First-principles data

cesium antimony bromide (Cs3Sb2Br9) in P-3m1, no. 164
functional: r2SCAN+rVV10 with independent particles and HSE06's gap, where absorption reaches 1 per μm
photon energy at which absorption reaches 1 per μm: 2.42 eV

C15 Ir2La
functional: r2SCAN
density: 15.22 g/cm³
energy above competing phases: -116 meV/atom
cohesive energy: 6.84 eV/atom
states at Fermi level: 0.31 per eV per atom

TcSiP in Cm
functional: PBEsol, at 300 K with vibrations
volume at 300 K with vibrations by PBEsol: 13.94 Å³ per atom

K4Au2O in I4/mmm
functional: r2SCAN+rVV10
density: 4.36 g/cm³
energy above competing phases: 53 meV/atom
cohesive energy: 2.64 eV/atom

F4Sb in C2, no. 5
functional: r2SCAN+D4
formation energy: -2.47 eV/atom

Hg3Sr in P63/mmc, no. 194
functional: r2SCAN, for the best-conducting or the mean polarisation
energy of the lowest plasmon for the best-conducting or the mean polarisation: 6.67 eV

LiZr3N4 in Pm-3m
functional: r2SCAN
highest zone-centre line's slope with pressure: 3.14 cm⁻¹ per GPa
highest zone-centre line's Grüneisen parameter: 1.35
least Grüneisen parameter of a zone-centre line above 50 cm⁻¹: 1.10
bulk modulus under hydrostatic pressure: 240 GPa
highest vibration at Γ, without the longitudinal shift: 556 cm⁻¹

CdGe2O6Zn in R3, no. 146
functional: a fit to the RPA's screening (on r2SCAN's bands)
inverse range of the screening: 1.48 Å⁻¹

sodium hafnate (Na2HfO3) in C2/m, no. 12
functional: r2SCAN+rVV10
density: 6.25 g/cm³
energy above competing phases: -101 meV/atom
cohesive energy: 5.80 eV/atom

I4Na2Sn in Fmmm, no. 69, gap: HSE06, wavelength: 589, thickness: 500
functional: r2SCAN
calculated Kane energy of the transition across the least direct gap: 1.92 eV

rutile germania
functional: PBE0
calculated least direct gap: 4.55 eV
density: 6.25 g/cm³
measured: band gap 4.68 eV (rutile, 10 K, optical absorption), density 6.239 g/cm³ (tetragonal, 298 K)

Li7O6Ta in R3, no. 146
functional: r2SCAN
electronic permittivity: 3.24
lowest optical vibration at Γ: 189 cm⁻¹
highest vibration at Γ, with the longitudinal shift: 797 cm⁻¹